DFT results

## Ta₂AsP (No. 44)
DFT-PBEsol results
electronic density of states near the Fermi level (within about 0.2 eV): 0.134 states/eV per atom

## L12 Ni3Fe (Pm-3m)
WC results
electronic density of states near the Fermi level (within about 0.2 eV): 0.696 states/eV per atom
electron spin polarization in an energy window around EF: -56.50 %
maximum local spin moment: 2.870 μ_B
lab value: ordered moment 2.97 μB (for Fe, neutron diffraction)

## NbW₂S₄Se₂ (No. 8), 2D slab, thickness 1 layer
DFT (LDA) results
electronic density of states near the Fermi level (within about 0.2 eV): 0.393 states/eV per atom

## Al3Ag (Pm-3m), (111) surface, 4.7 Å film
revPBE results
electronic density of states near the Fermi level (within about 0.2 eV): 0.646 states/eV per atom

## AuAg (Pmmn)
DFT-PBE results
electronic density of states near the Fermi level (within about 0.2 eV): 0.294 states/eV per atom

## Li-Au compound LiAu₃, slab model of the (111) surface, approximately 9 Å thick, with Hg on the outermost Au sites
vdW-DF-C09 results
electronic density of states near the Fermi level (within about 0.2 eV): 0.180 states/eV per atom

## Ru-Co-Ni-Al compound Ru₂CoNi₃Al₆ (No. 65), (010) face, 12.5 Å slab
DFT-PBE results
electronic density of states near the Fermi level (within about 0.2 eV): 0.449 states/eV per atom

## S-phase MgCuAl₂, (001) face, 3.5 Å slab
DFT-r2SCAN results
electronic density of states near the Fermi level (within about 0.2 eV): 0.704 states/eV per atom

## Ti-Au compound TiAu₄ (No. 87), (001) face, 5.9 Å slab
DFT-PBE results
electronic density of states near the Fermi level (within about 0.2 eV): 0.911 states/eV per atom

## PdTeSe (No. 156), (112̄0) face, 9.8 Å slab
DFT-PBE results
electronic density of states near the Fermi level (within about 0.2 eV): 0.302 states/eV per atom

## Nb₂AsP (No. 44), (010) face, 5.2 Å slab
DFT-PBE results
electronic density of states near the Fermi level (within about 0.2 eV): 0.940 states/eV per atom

## Hg-In compound Hg₂In (No. 139), (100) face, 5.5 Å slab
DFT-PBEsol results
electronic density of states near the Fermi level (within about 0.2 eV): 0.571 states/eV per atom